compound, symmetry, theory, result, experiment
AgAuAl2Te4, I-4, r2SCAN, average volume per atom 30 Å^3/atom, -
Sr2SbBr, R-3m, G0W0@r2SCAN (with r2SCAN's spin-orbit coupling added), calculated G0W0+SOC direct band gap 1.85 eV; calculated offset of the smallest direct gap above the band gap in G0W0 with SOC 0.00 eV, -
CsLi2(NH2)3, Cmcm, r2SCAN, mass per unit volume 2.47 g/cm3; energy above the convex hull of competing phases -1 meV per atom; energy of cohesion 3.21 eV/atom, -
ZrSCl, P3m1, "r2SCAN, for the best-conducting or the mean polarisation", photon energy at which the interband ε2 reaches 1 for the best-conducting or the mean polarization 0.69 eV; lowest plasmon energy (best-conducting or mean polarization) 1.86 eV, -
RuOsGe2Si, Pbcn, "r2SCAN, of the electrons alone, at long wavelengths", refr. index 4.506; double refraction 0.145, -
K4OI2, I4/mmm, HSE06, calculated electronic band gap 2.5 eV, -
Ba4P2O, I4mm, r2SCAN+rVV10, mass per unit volume 4.76 g/cm3; energy above the convex hull of competing phases 9 meV per atom; energy of cohesion 4.41 eV/atom, -
FeTiTe, F-43m, r2SCAN, average volume per atom 17 Å^3/atom, -
NaBaHg2F5, I4/mcm, r2SCAN+rVV10, average volume per atom 16 Å^3/atom, -
Ni3P, R3, PBEsol, minimum plasma frequency over all directions 1.64 eV; highest Drude plasma frequency along any direction 1.66 eV; r.m.s. velocity on the Fermi surface 1.63 10⁵ m/s; ρλ 31.7 10⁻¹⁶ Ω m²; ρλ along the best axis 31.6 10⁻¹⁶ Ω m²; ρ0λ along the worst transport axis 32.0 10⁻¹⁶ Ω m², -
MgBeCl4, P-42c, LDA, attenuation length at a wavelength of 30.4 nm from time-dependent DFT 371.6 nm; attenuation length at a wavelength of 58.4 nm from time-dependent DFT 12.5 nm; reflectivity at 30.4 nm (TDDFT) 0.25 %; reflectivity at 58.4 nm (TDDFT) 7.6 %; α⁻¹(30.4 nm)/α⁻¹(58.4 nm) 29.7, -
YMgPS, P3m1, r2SCAN, net spin moment 0.0 μB/atom, -
antiperovskite Nd3InN, -, "PBEsol, Reuss's bound at 300 K", PBEsol Reuss bulk modulus KR at 300 K 79.8 GPa, -
rock-salt TiC, Fm-3m, r2SCAN, spectral bandwidth of optical hyperbolicity 0.00 eV; C* 2; lightness L* 74; CIELAB red–green component 2; b* value -1; smallest principal plasma frequency ħω_p 3.82 eV, -
AuAlGeSe4, Pc, r2SCAN, mass per unit volume 5.59 g/cm3; energy above the convex hull of competing phases 60 meV per atom; energy of cohesion 3.47 eV/atom, -
Sn3(PO4)F3, R3, r2SCAN, high-frequency dielectric constant ε∞ (r2SCAN) 3.37, -
KC4N3, R-3c, r2SCAN, net spin moment 0.0 μB/atom, -
ordered K0.5Na0.5Bi, P4/mmm, r2SCAN+rVV10, mass per unit volume 6.58 g/cm3; energy above the convex hull of competing phases 27 meV per atom; energy of cohesion 2.19 eV/atom; DOS(EF) 0.34 per eV per atom, -
RbWO3, Pm-3m, PBEsol, room-temperature resistivity 7 μΩ-cm, -
La2MgSi2I2, Immm, r2SCAN+rVV10, ΔEf -1.0 eV/atom, -
LiScIn2Br6, Fm-3m, r2SCAN+rVV10 with independent particles and HSE06's gap, high-frequency dielectric constant ε∞ in the independent-particle approximation 4.48; V-number 16.1; difference in optical absorption threshold between polarizations 0.00 eV; α(589 nm) 0.00 per μm, -
TiSiS, P4/nmm, r2SCAN, "lowest principal value of ρe-ph at 300 K from the r2SCAN functional 21.32 μΩ-cm; r2SCAN electrical resistivity anisotropy ratio (max/min) 6.6; phonon-limited resistivity at 77 K from the Ziman formula (r2SCAN) 1.83 μΩ-cm; phonon-limited temperature coefficient of resistivity α (r2SCAN, 300 K) 0.42 % per K; Drude relaxation time at 300 K (r2SCAN) 31.7 fs; r2SCAN plasma frequency 2.28 eV", -
PtZn2, P4/mmm, r2SCAN, average volume per atom 17 Å^3/atom, -
Li2SO4, P6_3/m, r2SCAN+rVV10, average volume per atom 12 Å^3/atom, Li2SO4 (P21/c): volume 11.70 Å³/atom (diffraction)